Crystal; Symmetry; System; Method; V/N [A^3/atom]; measured
CuZn2O3; R3; 5 GPa; CHGNet 0.3.0 (machine-learned potential); 11.7; -
LiMgAs; F-43m; +1.5% uniaxial strain along [001]; PBE+D2; 19.3; -
InScN2; R3m; -; DFT-LDA; 14.6; -
rhombohedral graphite (carbon); R-3m; (0001) plane strained biaxially by -1%; GFN1-xTB (tight binding); 8.4; unstrained C (R-3m): volume = 8.74 Å³/atom (diffraction)
Al2GaBAs4; P-42m; -1.2% biaxial strain in the (001) plane; MACE-MPA-0 (machine-learned potential); 20.8; -
tin(IV) selenide; P4_2/mnm; -; PET-OMat-S+D3(BJ) (machine-learned potential); 27.7; SnSe2 (P-3m1): volume = 25.73 Å³/atom (diffraction)
ordered Sn0.125Ge0.625Si0.25; P3m1; -; r²SCAN; 23.5; -
ScInO3; R3c; (10-10) plane strained biaxially by +1%; r²SCAN; 12.4; -
fcc iridium; Fm-3m; 1.5 GPa; MACE-MPA-0 (machine-learned potential); 14.3; Ir (Fm-3m) at ambient pressure: volume = 14.15 Å³/atom (diffraction)
Pd; Fm-3m; -; GFN1-xTB (tight binding); 15.8; volume = 14.75 Å³/atom (diffraction)
TaMoIn6; P4/mmm; (100) plane strained biaxially by +1.5%; SevenNet-l3i5 (machine-learned potential); 20.8; -
ZrAsF; P-6m2; at 2 GPa; vdW-DF-cx; 15.4; -